Cs2RuF2I3Br [Fmm2] by HSE06 → D_calc 4.027 g/cc, average distance from each atom to its closest neighbor 2.679 Å, a-axis length 10.75 Å, b 11.28 Å, c-axis lattice parameter 11.77 Å, mean nearest-neighbor distance dNN(Br) 2.529 Å
ordered Mg0.4Cd0.6Se0.4Te0.6 [Cm] by TASK → computed largest spacing between adjacent energy levels near the Fermi level 2.610 eV, computed E_gap (HOMO-LUMO) 2.610 eV
NbAl8 [C2/m], close pair by r²SCAN (remark: doubtful: the cell, or its vacuum, may be too small for this result) → pair interaction energy (negative = attractive) 0.342 eV
La2YRh4Sb3 [P-4m2], neutral yttrium on the rhodium site (YRh) (site 2 of 3), calculated in a cell of 30 atoms by r²SCAN → near-Fermi-level density of states (DOS, window half-width ≈ 0.4 eV) 0.565 states/eV per atom
Mg2Y3Au2AgIn [Cm] by HSE06 → near-Fermi-level density of states (DOS, window half-width ≈ 0.4 eV) 0.549 states/eV per atom
ordered InP0.75As0.25 [P3m1], neutral indium monovacancy (VIn) (site 4 of 4), calculated in a cell of 32 atoms by r²SCAN → average nearest-neighbor outward relaxation at the defect site -0.162 Å, largest atomic shift in the host crystal 0.378 Å
Nb3C2(0001) [R-3c], 12.5 Å thick film by PBEsol → near-Fermi-level density of states (DOS, window half-width ≈ 0.2 eV) 0.502 states/eV per atom
IrPtGe4 [I4_1/amd] by r²SCAN → formation energy per atom -0.3 eV/atom
Sc2HfGa [P4/mmm] by PET-MAD-S 1.6 (machine-learned potential) → formation energy per atom -0.3 eV/atom
CdTe [P42/mnm], (101) surface, 11.9 Å film by PBEsol → conduction band minimum below the vacuum level 3.9 eV; vs observed: CdTe (cubic, F-43m): electron affinity 4.4 eV
ordered Cd0.5Zn0.5S(010) [Pmc2_1], 13.8 Å thick film by HSE06 → ionisation energy 6.5 eV
ordered Zn0.5Cd0.25Hg0.25Te0.25Se0.75 [Cm] by SevenNet-0+D3(BJ) (machine-learned potential) → shear sound speed (polycrystalline) 1.419 km s⁻¹, Debye temperature from elastic constants 158.8 K
fcc Fe [Fm-3m], Ge substituting for Fe, 1 in 27 by BEEF-vdW → near-Fermi-level density of states (DOS, window half-width ≈ 0.4 eV) 1.140 states/eV per atom, spin polarization near the Fermi level -57.61 %, largest atomic spin magnetic moment 2.612 Bohr magnetons
CsCuBr3 [I4/mmm] by PBEsol → wavenumber of the lowest-lying optical phonon at the Brillouin zone centre (negative if imaginary) 43.01 cm^-1
ordered InSe0.5S0.5 [Pmn2_1], free-standing 2D crystal, N = 3 layers by LDA → conduction band minimum below the vacuum level 5.0 eV
Ca2Mn3O8 [C2/m] by PBEsol (remark: not the ground state) → largest atomic spin magnetic moment 2.557 Bohr magnetons; vs observed: ordered moment 2.5 μB (for Mn, give or take 0.2, the larger of two Mn sites' moments, at 4 K, by neutron diffraction, on a powder)
CdI2-type SiS2, iridium substitutional on silicon (IrSi), substituted fraction x = 1/9 by r²SCAN (remark: doubtful: it includes the strain energy of another functional's geometry) → substitutional energy 0.5 eV
RhCoZnGa [F-43m] by r2SCAN+rVV10 → near-Fermi-level density of states (DOS, window half-width ≈ 0.4 eV) 0.470 states/eV per atom
hexagonal Nb5Si3, platinum substitutional on silicon (PtSi), substituted fraction x = 1/12 by PBEsol → near-Fermi-level density of states (DOS, window half-width ≈ 0.4 eV) 0.694 states/eV per atom
Y3Pt(001) [Pnma], 16.1 Å thick film by HISS → vacuum work function 3.4 eV
ordered BiSbS1.5Te1.5, neutral tellurium monovacancy (VTe) (6-fold site) in a sheet, 20-site supercell, all Δμ = 0 relative to the elemental phases by PET-OMat-S (machine-learned potential) → formation energy 1.2 eV
CoPt2(001) [I4_1/amd], 17.2 Å thick film by PBEsol → near-Fermi-level density of states (DOS, window half-width ≈ 0.2 eV) 1.317 states/eV per atom, spin polarization near the Fermi level -52.16 %, largest atomic spin magnetic moment 2.100 Bohr magnetons
Nb2Pt9Al [P4/mmm], Au substituting for Pt (site 3 of 4), 1 in 18 by PET-OMat-S (machine-learned potential) → substitutional energy 1.3 eV
TaAl2 [Pnma], zirconium substitutional on tantalum (ZrTa), substituted fraction x = 1/8 by HSE06 → substitutional energy -0.6 eV